DFT results

PBE+D3(BJ) gives a free-standing 2D crystal of BiSbTe3 an electron affinity of 4.29 eV. DFT-LDA predicts that BiPbO2 (space group P63/mmc) (remark: doubtful: it includes the strain energy of another functional's geometry) has a formation energy of -0.99 eV per atom. RPBE predicts that CoCu (space group P-6m2) (-1% uniaxial strain along [11-20]) has a density of states within about 0.2 eV of the Fermi level of 0.923 states/eV per atom, a mean Fermi velocity of 3.396 10⁵ m/s, a spin polarisation near the Fermi level of -64.62 %, a largest spin moment on one atom of 1.656 μB, an energy relative to the unstrained cell of 0.699 meV/atom and a uniaxial stress, positive in tension of -1.997 GPa. MACE-MPA-0 (machine-learned potential) gives GeAs2CTe5 (space group P3m1) (remark: doubtful: it includes the strain energy of another functional's geometry) a formation energy of 0.43 eV per atom. PBEsol+D3(BJ)-ATM predicts that ordered InP0.5As0.5 (space group P-4m2) has a lowest optical phonon at the zone centre (negative if imaginary) of 52.34 cm⁻¹. HSE06@PBE gives LuNbO4 (space group P2/c) a computed smallest direct gap of 5.698 eV. DFT (PBE) predicts that KTiOSe (space group Pmm2) has a density of states within about 0.2 eV of the Fermi level of 0.491 states/eV per atom, a mean Fermi velocity of 1.885 10⁵ m/s, a spin polarisation near the Fermi level of 96.54 % and a largest spin moment on one atom of 0.813 μB. DFT (PBEsol) predicts that ordered Sn0.5Si2.5N4 (space group R-3m) has a density of 4.838 g/cm³, a mean distance to the nearest neighbour of 1.841 Å, a lattice constant a of 5.612 Å, a lattice constant c of 14.01 Å and a mean distance from the Sn site to its 6 nearest neighbours of 2.067 Å. MS2 gives marcasite-type RuAs2 (space group Pnnm) a volume of 16.5 Å³ per atom. Measurements on it find a volume of 16.61 Å³/atom (diffraction). PET-MAD-S 1.6 (machine-learned potential) gives SrHfBi2Sb2 (space group Aem2) (+1.5% biaxial strain in the (100) plane) a volume of 30.6 Å³ per atom. PET-MAD-S 1.6 (machine-learned potential) gives cubic CaHfO3 a volume of 13.6 Å³ per atom. rev-vdW-DF2 gives CuScSiO4 (space group I212121) (at 3 GPa) a hole mass (harmonic mean over directions) of 3.175 m_e. DFT (PBEsol) predicts that rock-salt ScC (remark: without LO-TO splitting) has a highest zone-center phonon frequency of 433 cm⁻¹. DFT (PBEsol) gives Ta2TiVC4 (space group P2/m) (+3% biaxial strain in the (001) plane) a volume of 10.6 Å³ per atom. DFT (PBEsol) gives VSeO4 (space group P21/c) (no spin) a volume of 12.4 Å³ per atom. PW91 gives ordered Sn0.25Si0.25Ge0.5 (space group R3m) (+0.5% biaxial strain in the (10-10) plane) a density of states within about 0.2 eV of the Fermi level of 0.041 states/eV per atom. DFT (PBEsol) predicts that TiSi2O6 (space group C2) has a density of 2.529 g/cm³, a mean distance to the nearest neighbour of 1.642 Å, a lattice constant a of 9.379 Å, a lattice constant b of 4.944 Å, a lattice constant c of 5.667 Å and a β of the conventional cell of 91.40 °. DFT (PBE) gives HfTaSi (space group Ima2) a volume of 17.4 Å³ per atom. DFT (PBEsol) gives Ni2MnIn (space group Fm-3m) a density of states within about 0.2 eV of the Fermi level of 0.694 states/eV per atom, a mean Fermi velocity of 4.535 10⁵ m/s, a spin polarisation near the Fermi level of -34.23 % and a largest spin moment on one atom of 3.452 μB. When Ni2MnIn (Fm-3m) is measured, the ordered moment is 3.7 μB (for Mn, 15 K, XMCD). MACE-MPA-0+D3(BJ) (machine-learned potential) gives ordered AlP0.75As0.25 (space group Amm2) (remark: without LO-TO splitting) a highest zone-center phonon frequency of 422 cm⁻¹. DFT (PBEsol) predicts that ordered Zr0.75Hf0.25Se2 (space group P-4m2) has a density of 6.470 g/cm³, a mean distance to the nearest neighbour of 2.668 Å, a lattice constant a of 4.583 Å, a lattice constant c of 13.24 Å and a mean distance from the Se site to its 2 nearest neighbours of 2.668 Å. DFT (PBE) gives NiB (space group Pnma) (remark: doubtful: it includes the strain energy of another functional's geometry) a formation energy of -0.22 eV per atom. Measurements on NiB (Cmcm) find a formation enthalpy of -46 kJ/mol (quoted from thermochemical reference data). rVV10 gives PdS2 (space group Pa-3) (on the lattice of PdSe2) a density of states within about 0.4 eV of the Fermi level of 0.650 states/eV per atom, an elastic constant C11 of -2.32 GPa, an elastic constant C12 of 53.76 GPa and an elastic constant C44 of 24.69 GPa. PET-OMat-S (machine-learned potential) predicts that Ga2TeS (space group Fmmm) (at 4 GPa) has a volume of 22.9 Å³ per atom. DFT (PBE) gives L10 NiFe (space group P4/mmm) (+0.5% biaxial strain in the (001) plane) a density of states within about 0.2 eV of the Fermi level of 0.640 states/eV per atom, a mean Fermi velocity of 4.498 10⁵ m/s, a spin polarisation near the Fermi level of -48.29 %, a largest spin moment on one atom of 2.656 μB, an energy relative to the unstrained cell of 0.478 meV/atom and a mean in-plane stress, positive in tension of 1.476 GPa. As measured, unstrained Fe0.5Ni0.5 (alloy, Fm-3m) has an ordered moment of 2.6 μB (for Fe, neutron diffraction and magnetometry). PBE+U gives V2Ga4O9 (space group Pbam) a lattice constant a of 7.952 Å, a lattice constant b of 8.116 Å and a lattice constant c of 6.107 Å. DFT-LDA predicts that NaLiTa2O4 (space group P-3m1) (+1.6% biaxial strain in the (0001) plane) has a computed smallest direct gap of 1.191 eV. DFT (PBEsol) predicts that Rb2MgC2O6 (space group R-3m) has an elastic Debye temperature of 367.6 K. PET-OMat-S (machine-learned potential) predicts that Nb2VRe (space group P2/m) (+1% uniaxial strain along [010]) has a volume of 16.2 Å³ per atom. vdW-DF2 predicts that GaSbN2 (space group P3m1) (at 0.5 GPa) has a volume of 18.0 Å³ per atom. DFT-LDA gives TiS2 (space group P-3m1) (-3% biaxial strain in the (0001) plane) a lowest optical phonon at the zone centre (negative if imaginary) of 209.1 cm⁻¹. PET-OMAD-S (machine-learned potential) gives Cd4As2Se (space group P-6m2) a formation energy of -0.10 eV per atom.